Computed values

* As₂BCsK₂ (space group C2/c, #15): r²SCAN+rVV10 mean atomic volume 33 Å³/atom
* NiSe₈Ta₈ (space group Pnma, #62): r2SCAN mean atomic volume 20 Å³/atom
* BeEu₃O₅ (space group Pnma, #62): r2SCAN mean atomic volume 12 Å³/atom; vs experiment: BeEu3O5 (P21/c): volume 12.28 Å³/atom (diffraction)
* BiBr₆Cs₂In (space group P2₁/c, #14): r²SCAN+rVV10 mean atomic volume 39 Å³/atom
* Au₂Sn₂Zn (space group P2₁/m, #11): r2SCAN mean atomic volume 21 Å³/atom
* O₆Rb₂Se₂Sr (space group R3̄m, #166): r2SCAN mean atomic volume 19 Å³/atom
* Pt2Sn (space group I4/mmm): r2SCAN mean atomic volume 19 Å³/atom
* TaTi₃ (space group Pmm2, #25): r2SCAN mean atomic volume 18 Å³/atom
* CaAg3Zn8 (space group P3m1): r2SCAN mean atomic volume 16 Å³/atom
* BaCrTe₃ (space group Pbcm, #57): r²SCAN+rVV10 mean atomic volume 31 Å³/atom
* Cu₃Hf₂In₂Ni (space group P3m1, #156): r2SCAN mean atomic volume 16 Å³/atom
* AlGaRh₂ (space group P4/mmm, #123): r2SCAN mean atomic volume 13 Å³/atom
* C₇H₉NO₆S (space group P1̄, #2): r²SCAN+rVV10 mean atomic volume 9 Å³/atom; vs experiment: volume 9.66 Å³/atom (293 K, diffraction)
* AgLiSe₃Th (space group Cmcm, #63): r²SCAN+rVV10 mean atomic volume 25 Å³/atom
* CoLa₈PtRh₂ (space group P2/m, #10): r2SCAN mean atomic volume 32 Å³/atom
* VRhPt4 (space group Cmc21): r2SCAN mean atomic volume 15 Å³/atom